Calculations on Au$_{2}$AsTe [Cm, no. 8] with r²SCAN+rVV10 yield an enthalpy of formation of 0.04 eV/atom.
Calculations on Ca$_{2}$BiSb$_{2}$ [P4/mbm, no. 127] with r²SCAN+rVV10 yield an enthalpy of formation of -0.79 eV/atom.
Calculations on PtIn$_{3}$ [Pnma, no. 62] with DFT (r2SCAN) yield an enthalpy of formation of -0.39 eV/atom.
Calculations on V$_{2}$Cr$_{2}$Al [R$\bar{3}$m, no. 166] with DFT (r2SCAN) yield an enthalpy of formation of -0.10 eV/atom.
Calculations on Na$_{6}$AlF$_{12}$ [R$\bar{3}$, no. 148] with DFT (r2SCAN) yield an enthalpy of formation of -2.70 eV/atom.
Calculations on SrCo$_{4}$In$_{2}$Ge$_{4}$ [I$\bar{4}$2m, no. 121] with DFT (r2SCAN) yield an enthalpy of formation of -0.22 eV/atom.
Calculations on V4C2AsP [P-6m2] with DFT (r2SCAN) yield an enthalpy of formation of -0.70 eV/atom.
Calculations on LaPdAuAl$_{2}$ [P4/nmm, no. 129] with DFT (r2SCAN) yield an enthalpy of formation of -0.83 eV/atom.
With r²SCAN+rVV10, we obtain for C$_{9}$H$_{11}$Cl$_{3}$N$_{6}$Pt [P2$_{1}$/m, no. 11] an enthalpy of formation of -0.10 eV/atom.
With DFT (r2SCAN), we obtain for GdPd$_{2}$Si [Pnma, no. 62] an enthalpy of formation of -0.96 eV/atom.
With DFT (r2SCAN), we obtain for potassium hexafluorotitanate (K$_{2}$TiF$_{6}$) [P6$_{3}$mc, no. 186] an enthalpy of formation of -3.52 eV/atom.
With r²SCAN+rVV10, we obtain for CsRb$_{2}$OsBr$_{8}$ [P$\bar{1}$, no. 2] an enthalpy of formation of -1.09 eV/atom.
Calculations on Cu$_{2}$MnGa [Fm$\bar{3}$m, no. 225] with DFT (r2SCAN) yield an enthalpy of formation of -0.14 eV/atom.
With DFT (r2SCAN), we obtain for Mg$_{4}$InGa$_{2}$ [P1, no. 1] an enthalpy of formation of -0.08 eV/atom.
Calculations on CH$_{3}$NdO$_{7}$S [P4$_{1}$, no. 76] with r²SCAN+rVV10 yield an enthalpy of formation of -1.81 eV/atom.
With r²SCAN+U, we obtain for CsLiUBr6 [P-31c] an enthalpy of formation of -1.77 eV/atom.
Calculations on Ag$_{5}$Al$_{6}$ [Cm, no. 8] with DFT (r2SCAN) yield an enthalpy of formation of 0.01 eV/atom.
With DFT (r2SCAN), we obtain for SrCu$_{2}$Al$_{2}$ [P4/nmm, no. 129] an enthalpy of formation of -0.23 eV/atom.
With DFT (r2SCAN), we obtain for Ta$_{5}$Ga$_{3}$ [I4/mcm, no. 140] an enthalpy of formation of -0.33 eV/atom. Experimentally, it has a formation enthalpy of -226.4 kJ/mol (powder, direct synthesis calorimetry at 1373 K).
With DFT (r2SCAN), we obtain for Hf$_{3}$Zr$_{2}$Pt$_{3}$ [P6$_{3}$/mcm, no. 193] an enthalpy of formation of -0.91 eV/atom.
Calculations on BaAu$_{4}$Al$_{4}$ [P4$_{2}$/nmc, no. 137] with DFT (r2SCAN) yield an enthalpy of formation of -0.58 eV/atom.
With DFT (r2SCAN), we obtain for MoGa$_{5}$ [R$\bar{3}$c, no. 167] an enthalpy of formation of -0.04 eV/atom.
Calculations on CsAtF [I4/mmm] with r²SCAN+rVV10 yield an enthalpy of formation of -1.94 eV/atom.
Calculations on C$_{17}$H$_{14}$O$_{7}$ [P$\bar{1}$, no. 2] with r²SCAN+rVV10 yield an enthalpy of formation of -0.33 eV/atom.
Calculations on LaIr$_{2}$Sn$_{2}$ [P2$_{1}$/m, no. 11] with DFT (r2SCAN) yield an enthalpy of formation of -0.66 eV/atom.
Calculations on K3Sc2USe6 [C2/m] with r²SCAN+rVV10 yield an enthalpy of formation of -1.79 eV/atom.
With DFT (r2SCAN), we obtain for Ca$_{2}$MnRh$_{4}$As$_{3}$ [P$\bar{4}$m2, no. 115] an enthalpy of formation of -0.84 eV/atom.
Calculations on CaMgAu2 [R-3m] with DFT (r2SCAN) yield an enthalpy of formation of -0.70 eV/atom.
With r²SCAN+rVV10, we obtain for C$_{16}$H$_{16}$ClNO$_{3}$ [P2$_{1}$, no. 4] an enthalpy of formation of -0.15 eV/atom.
Calculations on Mg14GaSb [P-6m2] with DFT (r2SCAN) yield an enthalpy of formation of -0.04 eV/atom.
With r²SCAN+rVV10, we obtain for Pb$_{2}$PaBr$_{8}$ [C2/m, no. 12] an enthalpy of formation of -1.26 eV/atom.
With DFT (r2SCAN), we obtain for Cu$_{2}$HfSe$_{3}$ [C2/m, no. 12] an enthalpy of formation of -0.86 eV/atom.